DFT results

formula & space group & case & theory & remark & result & measured \\
\hline
Al$_{2}$MgO$_{4}$ & Pnma & - & GGA-PBE & - & volume 9.3 Å³ per atom & Al2MgO4 (Fd-3m): volume = 9.87 Å³/atom (diffraction) \\
2H-AlN & - & +0.8% biaxial strain parallel to (10-10) & MEAM (force field) & - & energy relative to the unstrained cell 1.245 meV/atom; mean in-plane stress, positive in tension 2.391 GPa & - \\
Mn$_{6}$PtFe & Cmcm & - & GGA-PBEsol & doubtful & density 10.62 g/cm³; mean distance to the nearest neighbour 2.464 Å; lattice constant a 7.097 Å; lattice constant b 10.10 Å; lattice constant c 5.065 Å; mean distance from the Mn site to its 12 nearest neighbours 2.523 Å & - \\
rock-salt MgTe & - & - & GGA-PBE & - & density 4.727 g/cm³; mean distance to the nearest neighbour 2.988 Å; lattice constant a 5.976 Å; shortest distance from Mg to another atom 2.988 Å & MgTe (wurtzite, P63mc): density = 3.85 g/cm³ \\
RuWN$_{2}$ & P6$_{3}$/mmc & - & GGA-PBEsol & - & density of states within about 0.2 eV of the Fermi level 0.711 states/eV per atom & - \\
CsKPtF6 & F-43m & +3% uniaxial strain along [111], other dimensions held & GGA-PBEsol & - & energy relative to the unstrained cell -0.195 meV/atom; uniaxial stress, positive in tension 0.329 GPa & - \\
LiCs$_{2}$AsI$_{6}$ & P4/mmm & +2% biaxial strain parallel to (001) & GGA-PBEsol & - & strain normal to the (001) plane -1.523 % & - \\
Zn$_{2}$Fe$_{4}$Rb$_{2}$O$_{7}$ & P4$_{2}$/mnm & - & r²SCAN & - & magnetic moment 0.00 μB per atom & - \\
V$_{6}$ZrGe$_{4}$Si$_{2}$ & P6/mmm & - & GGA-PBE & - & formation energy -0.47 eV per atom & - \\
InAc$_{3}$ & P6$_{3}$/mmc & - & GGA-PBEsol & - & volume 36.3 Å³ per atom & - \\
ordered Sr$_{0.25}$Ca$_{0.75}$Si$_{2}$ & C222 & ε_[010] = -3.6%, uniaxial & r²SCAN & - & density of states within about 0.4 eV of the Fermi level 0.279 states/eV per atom; uniaxial stress, positive in tension -5.821 GPa & - \\
monoclinic Li2ZrO3 & C2/c & +0.5% biaxial strain in the (001) plane & GGA-PBE & - & volume 10.5 Å³ per atom & - \\
Ba2CuTe3 & P-6 & - & SevenNet-0 (machine-learned potential) & - & formation energy -0.99 eV per atom & - \\
Ti$_{4}$CN$_{3}$ & R-3m & -1.5% biaxial strain parallel to (0001) & PET-OMAD-S (machine-learned potential) & - & volume 9.2 Å³ per atom & - \\
Ti$_{8}$Li$_{3}$O$_{16}$ & P-4m2 & ε_[001] = +3%, uniaxial & GGA-PBEsol & - & lattice constant a 5.852 Å; lattice constant c 8.604 Å; density 3.718 g/cm³; mean distance to the nearest neighbour 1.972 Å; shortest distance from Ti to its first shell of neighbours 1.947 Å; longest distance from Ti to its first shell of neighbours 2.032 Å & - \\
B20 FeSi & - & +0.8% biaxial strain parallel to (001) & GGA-PBEsol & - & lowest optical phonon at the zone centre (negative if imaginary) 207.7 cm⁻¹ & - \\
Ba$_{2}$CsPI$_{2}$ & P-6m2 & applied [0001]–[11-20] shear of +3.38% & MACE-MPA-0 (machine-learned potential) & without LO-TO splitting & highest zone-center phonon 207 cm⁻¹ & - \\
Bi$_{2}$Mg$_{2}$Ca & P-3m1 & ε_[1-100] = -0.5%, uniaxial & r²SCAN & - & lowest optical phonon at the zone centre (negative if imaginary) 58.78 cm⁻¹ & - \\
HfTi2NbSi4 & Pmmm & - & optB86b-vdW & doubtful: it includes the strain energy of another functional's geometry & formation energy -0.46 eV per atom & - \\
GaB$_{5}$N$_{6}$ & P-62m & - & r2SCAN+D3(BJ) & - & volume 9.6 Å³ per atom & - \\
Ta$_{2}$O$_{5}$ & Cmmm & - & GGA-PBEsol & - & static dielectric constant 123.5 & Ta2O5 (phase not stated): static permittivity = 27 (293 K) \\
cubic perovskite PbKBr$_{3}$ & - & - & HSE06@PBE & - & calculated smallest direct gap 2.114 eV & - \\
InAu3O2 & R-3m & - & GGA-PBE & - & density 9.964 g/cm³; mean distance to the nearest neighbour 2.133 Å; lattice constant a 6.477 Å; lattice constant c 10.15 Å; mean distance from the Au site to its 2 nearest neighbours 2.051 Å & - \\
ordered InTe$_{0.25}$Se$_{0.5}$S$_{0.25}$ & P3m1 & - & PBE+D3(BJ) & - & mean distance to the nearest neighbour 2.680 Å; lattice constant a 4.071 Å; lattice constant c 16.77 Å; mean distance from the In site to its 4 nearest neighbours 2.710 Å & - \\
Gd3Ru6B2Sn2 & P-62m & - & PBE+U & - & volume 18.3 Å³ per atom & - \\
NiAuIn2 & P2/m & +1.5% biaxial strain in the (100) plane, other dimensions held & GGA-PBEsol & - & mean distance to the nearest neighbour 2.685 Å; shortest distance from In to its first shell of neighbours 2.652 Å; longest distance from In to its first shell of neighbours 2.982 Å & - \\
NiMnCoFe & Pmmm & - & LDA (VWN) & - & magnetic moment 0.00 μB per atom & NiMnCoFe (fcc, Fm-3m): saturation moment per atom = 0.19 μB (as-cast, not at 0 K) \\
Rh$_{3}$YC & Pm-3m & ε_[111] = +3%, uniaxial & r2SCAN+D3(BJ) & - & volume 14.3 Å³ per atom & - \\
PtGe & F-43m & on the lattice of SnGe & GGA-PBE & - & bulk modulus 9 GPa & - \\
NbTiGe$_{2}$ & R-3m & - & GGA-PBE & - & volume 17.8 Å³ per atom & - \\
NbHfS3Te & P3m1 & at 0.5 GPa & LDA & - & calculated band gap 0.00 eV & - \\
FeCl$_{2}$ & C2/m & in the unit cell of MnCl$_{2}$ & rev-vdW-DF2 & doubtful & density of states within about 0.4 eV of the Fermi level 0.979 states/eV per atom & - \\